Computed values

HgIn₂Se₄ (Fd3̄m, no. 227); r2SCAN+rVV10; atomic volume 26.5 Å³/atom; vs lab value: HgIn2Se4 (I-4): volume 28.00 Å³/atom (diffraction)
Ba₂Ir₃O₁₀ (C2/m, no. 12); r2SCAN; atomic volume 13.0 Å³/atom
K₇AgCrV₈Te₇O₄₈ (P3, no. 143); r2SCAN; crystal density 3.98 g/cm3; decomposition energy (negative if stable) 68 meV atom⁻¹; E_coh 4.59 eV per atom
ScAu₃ (I4/mmm, no. 139); r2SCAN; calculated band-gap energy 0.00 eV
NaV₈S₁₀ (Pmm2, no. 25); r2SCAN; crystal density 3.78 g/cm3; decomposition energy (negative if stable) 39 meV atom⁻¹; E_coh 4.86 eV per atom
(001) tetragonal Y₂Ge₂O₇ surface; r2SCAN; specific surface energy 1.16 J/m^2
(011) BaCaSiO₄ surface (Pnma, no. 62); r2SCAN; specific surface energy 0.79 J/m^2
CsHf₁₀Te₄ (P4/mmm, no. 123); r2SCAN+rVV10; formation enthalpy -0.53 eV per atom
Pd₄B (C2/c, no. 15); r2SCAN; crystal density 10.66 g/cm3; decomposition energy (negative if stable) -4 meV atom⁻¹; E_coh 4.76 eV per atom; DOS at the Fermi level 0.28 per eV per atom
Ba₁₂Ni₂Bi₅Te (Pm, no. 6); r2SCAN+rVV10; crystal density 6.07 g/cm3; decomposition energy (negative if stable) 89 meV atom⁻¹; E_coh 3.48 eV per atom; DOS at the Fermi level 0.42 per eV per atom
Ni₉Si₂As (Cmmm, no. 65); r2SCAN; crystal density 8.56 g/cm3; decomposition energy (negative if stable) 21 meV atom⁻¹; E_coh 4.84 eV per atom; DOS at the Fermi level 0.37 per eV per atom
K3Hf6N8 (P-31m), (0001) surface; r2SCAN; specific surface energy 0.42 J/m^2
BiPtTe (P2₁/m, no. 11); r2SCAN+D4; magnetic moment per atom 0.00 μB/atom
(121) Na₂ZrSnTe₄ surface (P2/c, no. 13); r2SCAN+rVV10; specific surface energy 0.35 J/m^2
PbSc₂S₄ (Cmcm, no. 63); r2SCAN; weighted surface energy of the Wulff shape 0.51 J/m^2; area fraction of the dominant facet family in the Wulff shape 32 %; flatness of the equilibrium crystal shape 1.22; degree of elongation of the equilibrium particle shape 1.08; Wulff shape sphericity Ψ 0.90; formation energy ΔEf for a 5 nm crystallite -1.659 eV per atom
ScCoRhIn (F-43m); r2SCAN; crystal density 8.37 g/cm3; E_coh 4.69 eV per atom; DOS at the Fermi level 0.337 per eV per atom
(011) Rb₃₂ThTi₇O₃₂ surface (P1, no. 1); r2SCAN (remark: perhaps lowered by a distortion); specific surface energy 0.38 J/m^2
Co₂VF₆ (P4₂/mnm, no. 136); r2SCAN+U; calculated band-gap energy 1.46 eV
Sr₃SiO₅ (P4/ncc, no. 130); HSE06; calculated smallest direct gap 5.59 eV
Li4Ta7PoO22 (R3); r2SCANh; calculated band-gap energy 1.83 eV
trigonal Se (P3₁21, no. 152); r2SCAN+rVV10; formation enthalpy 0.00 eV per atom; vs lab value: Se (amorphous): formation enthalpy 1.2 kcal/mol (298 K, glassy)
Ni₁₁Ge₂Se₄ (P4mm, no. 99); r2SCAN+rVV10 (remark: the magnetic order is undecided); largest site-resolved magnetic moment 0.29 μB; magnetic polarization J 0.00 T; abs(P(EF)) 12 %; FM stabilisation energy against the most favourable competing order -2 meV per magnetic atom
PbGe₆O₁₄ (C2/m, no. 12); HSE06; calculated smallest direct gap 2.72 eV; calculated band gap in the presence of spin-orbit coupling 2.74 eV
(011̄2) Ni₃SeS surface (R3, no. 146); r2SCAN (remark: on the first side of (01−12), next to Ni); dissociative adsorption barrier of gas-phase NH₃ (r2SCAN) 1.37 eV; dissociation barrier of adsorbed NH₃ (r2SCAN) 2.38 eV; r2SCAN TS energy for NH₃ dissociation relative to the gas-phase molecule and clean surface 1.37 eV; r2SCAN energy of NH₃ fragments coadsorbed on neighboring sites 0.87 eV